With PET-MAD-S 1.6+D3(BJ) (machine-learned potential), we obtain for triclinic Cd2MgZn3S2Se4 (P1) a formation energy of -0.97 eV per atom.
Calculations on Cu4Zn2Al (I4/mmm) with MACE-MPA-0 (machine-learned potential) yield a shear modulus (Hill average) of 32.42 GPa, a Young's modulus (Hill average) of 87.49 GPa, an elastic constant C11 of 154.6 GPa, an elastic constant C12 of 40.81 GPa, an elastic constant C13 of 90.89 GPa and an elastic constant C33 of 118.9 GPa.
Calculations on tetragonal FeNi2MgN (P4/mmm) with PBEsol+DMFT yield a largest lasting moment of a d shell in the paramagnet of 1.953 μB and a largest instantaneous moment of a d shell of 2.344 μB.
With PET-OMAD-S (machine-learned potential), we obtain for orthorhombic HfNb (Cmmm) a volume of 19.2 Å³ per atom.
Calculations on MgTlInZnF6 (F-43m) with PET-MAD-S 1.6 (machine-learned potential) yield a shear modulus (Hill average) of 35.04 GPa, a Young's modulus (Hill average) of 91.71 GPa, a highest zone-centre vibration of the computed cell of 456.0 cm⁻¹, an energy of mixing from MgTl2ZnF6 and MgIn2ZnF6 in the Fm-3m structure of -0.645 meV/atom, a Poisson's ratio (Hill average) of 0.309 and a longitudinal speed of sound in a polycrystal of 4.476 km/s.
Calculations on rhombohedral sodium nitrate (R32) with DFT-PBEsol yield a lattice constant a of 5.064 Å, a lattice constant c of 8.718 Å, a density of 2.187 g/cm³ and a mean distance to the nearest neighbour of 1.491 Å. Experimentally, NaNO3 (soda nitre, R-3c) has a density of 2.27 g/cm³ (specific gravity).
Calculations on tetragonal KAlSiO4 (I-4) (biaxially strained by +2.4% in the (110) plane) with DFT-r2SCAN yield a static dielectric constant of 5.9.
With mBEEF, we obtain for rhombohedral Ga4AlBN6 (R3) an electron effective mass of 0.26 electron masses.
Calculations on hexagonal NaAlAsH (P6_3mc) (uniaxially strained by +2% along [11-20], zero transverse strain) with MS-B86bl yield an energy relative to the unstrained cell of 2.052 meV/atom and a uniaxial stress, positive in tension of 1.843 GPa.
With rVV10, we obtain for SiCl3 (R-3) (at 6 GPa) a lowest optical phonon at the zone centre (negative if imaginary) of 61.80 cm⁻¹.
With mBJ, we obtain for orthorhombic HgCu2SiS2Se2 (Fmm2) a hole mass (harmonic mean over directions) of 0.524 m_e.
With DFT-r2SCAN, we obtain for tetragonal AgAl3As2Te2 (P-4m2) ((100) in-plane biaxial strain of +1.6%, no out-of-plane cell relaxation) (remark: doubtful) a mean electronic relative permittivity of 8.066 and a long-wavelength refractive index (mean over directions) of 2.840.
Calculations on orthorhombic TaRuPtCu (Pmmm) with LDA (VWN) yield a density of states within about 0.2 eV of the Fermi level of 0.187 states/eV per atom and a mean Fermi velocity of 5.032 10⁵ m/s.
Calculations on ceria (CeO2) (Fm-3m) with optPBE-vdW yield a computed smallest direct gap of 1.879 eV. As measured, it has a smallest direct gap of 3.37 eV (fluorite, powder, diffuse reflectance).
Calculations on cubic ZrRu2Sn (Fm-3m) with DFT-r2SCAN yield a density of 10.28 g/cm³, a mean distance to the nearest neighbour of 2.786 Å, a lattice constant a of 6.434 Å and a mean distance from the Zr site to its 8 nearest neighbours of 2.786 Å.
With DFT-HSE06, we obtain for cubic gallium antimonide (biaxially strained by +1.2% in the (111) plane) a computed band gap of 0.54 eV. In the lab, unstrained GaSb (zinc blende, F-43m) shows a band gap of 0.72 eV (300 K, optical absorption).